Computed values

SevenNet-0 (machine-learned potential) run on hexagonal ordered Mg0.75Cd0.25O (space group P-6m2, No. 187) (remark: without LO-TO splitting) finished: highest-frequency Γ mode without LO–TO splitting = 541 cm-1
DFT-PBEsol run on cubic Ba2SrSO6 (space group Fm-3m, No. 225), at 3 GPa (remark: without LO-TO splitting) finished: highest-frequency Γ mode without LO–TO splitting = 764 cm-1
DFT-r2SCAN run on hexagonal YSeF (space group P6_3mc, No. 186), on the lattice of BiSeF (remark: without LO-TO splitting) finished: highest-frequency Γ mode without LO–TO splitting = 290 cm-1
rVV10 run on trigonal HfPbSe3Te (space group P3m1, No. 156), +2.4% biaxial strain in the (0001) plane (remark: without LO-TO splitting) finished: highest-frequency Γ mode without LO–TO splitting = 173 cm-1
MACE-MPA-0 (machine-learned potential) run on cubic Co2FeSi (space group Fm-3m, No. 225), -1.2% uniaxial strain along [001] (remark: without LO-TO splitting) finished: highest-frequency Γ mode without LO–TO splitting = 293 cm-1
MACE-MPA-0 (machine-learned potential) run on tetragonal BaScSiF (space group P4/nmm, No. 129), +0.75% biaxial strain in the (100) plane (remark: without LO-TO splitting) finished: highest-frequency Γ mode without LO–TO splitting = 289 cm-1
DFT-PBEsol run on orthorhombic RuFeO3 (space group Amm2, No. 38) (remark: not the ground state; without LO-TO splitting) finished: highest-frequency Γ mode without LO–TO splitting = 689 cm-1
HSE06+D3(BJ) run on monoclinic GeS2 (space group P2_1/c, No. 14), on the lattice of SiS2 (remark: without LO-TO splitting) finished: highest-frequency Γ mode without LO–TO splitting = 456 cm-1
PET-OMat-S (machine-learned potential) run on rock-salt InP (space group Fm-3m, No. 225) (remark: without LO-TO splitting) finished: highest-frequency Γ mode without LO–TO splitting = 132 cm-1; vs expt.: InP (zincblende, F-43m): highest zone-centre phonon = 308.2 cm⁻¹ (4.2 K, quoted from earlier work)
DFT-PBEsol run on Ti3Co (space group Immm), +1.5% shear strain between [100] and [001] (remark: without LO-TO splitting) finished: highest-frequency Γ mode without LO–TO splitting = 315 cm-1
MACE-MPA-0 (machine-learned potential) run on orthorhombic Sc2AuAl3 (space group Pmm2, No. 25) (remark: without LO-TO splitting) finished: highest-frequency Γ mode without LO–TO splitting = 357 cm-1
vdW-DF-C09 run on trigonal CaCu2Se2 (space group P-3m1, No. 164) (remark: without LO-TO splitting) finished: highest-frequency Γ mode without LO–TO splitting = 223 cm-1
DFT-PBEsol run on hexagonal Zr2AgAuZn2 (space group P-6m2, No. 187), at 7.5 GPa (remark: without LO-TO splitting) finished: highest-frequency Γ mode without LO–TO splitting = 252 cm-1
DFT-r2SCAN run on orthorhombic YGa2 (space group Cmcm, No. 63), on the lattice of ScGa2 (remark: without LO-TO splitting) finished: highest-frequency Γ mode without LO–TO splitting = 274 cm-1
DFT (LDA) run on tetragonal CuSnP2 (space group I-42d, No. 122) (remark: without LO-TO splitting) finished: highest-frequency Γ mode without LO–TO splitting = 346 cm-1
PET-OMat-S (machine-learned potential) run on orthorhombic NbW2Mo9 (space group Immm, No. 71), +1.5% biaxial strain in the (010) plane (remark: without LO-TO splitting) finished: highest-frequency Γ mode without LO–TO splitting = 252 cm-1
PET-OMAD-S (machine-learned potential) run on PbSi3CGe3 (space group Amm2) (remark: without LO-TO splitting) finished: highest-frequency Γ mode without LO–TO splitting = 623 cm-1
DFT-r2SCAN run on tetragonal EuLa2O4I (space group P4/mmm, No. 123) (remark: without LO-TO splitting) finished: highest-frequency Γ mode without LO–TO splitting = 522 cm-1
rVV10 run on rhombohedral ordered Zr0.75Ti0.25S2 (space group R-3m, No. 166), at 2 GPa (remark: without LO-TO splitting) finished: highest-frequency Γ mode without LO–TO splitting = 332 cm-1
PBEsol+SOC run on MoSi2-type Au2Al (remark: without LO-TO splitting) finished: highest-frequency Γ mode without LO–TO splitting = 201 cm-1
DFT-PBEsol run on tetragonal PbTiO3 (remark: without LO-TO splitting) finished: highest-frequency Γ mode without LO–TO splitting = 677 cm-1; vs expt.: highest zone-centre phonon = 626.8 cm⁻¹ (tetragonal perovskite, ceramic, 300 K, unpolarised Raman)
r2SCAN+D3(BJ) run on 3R-InSe, -1% biaxial strain in the (0001) plane (remark: without LO-TO splitting) finished: highest-frequency Γ mode without LO–TO splitting = 233 cm-1; vs expt.: unstrained InSe (gamma (layered), R3m): highest zone-centre phonon = 227 cm⁻¹ (Raman)
DFT-r2SCAN run on trigonal RbLiGeF6 (space group P312, No. 149) (remark: without LO-TO splitting) finished: highest-frequency Γ mode without LO–TO splitting = 612 cm-1
DFT-HSE06 run on tetragonal ScRhPt2 (space group P4/mmm, No. 123), -1% uniaxial strain along [100] (remark: without LO-TO splitting) finished: highest-frequency Γ mode without LO–TO splitting = 245 cm-1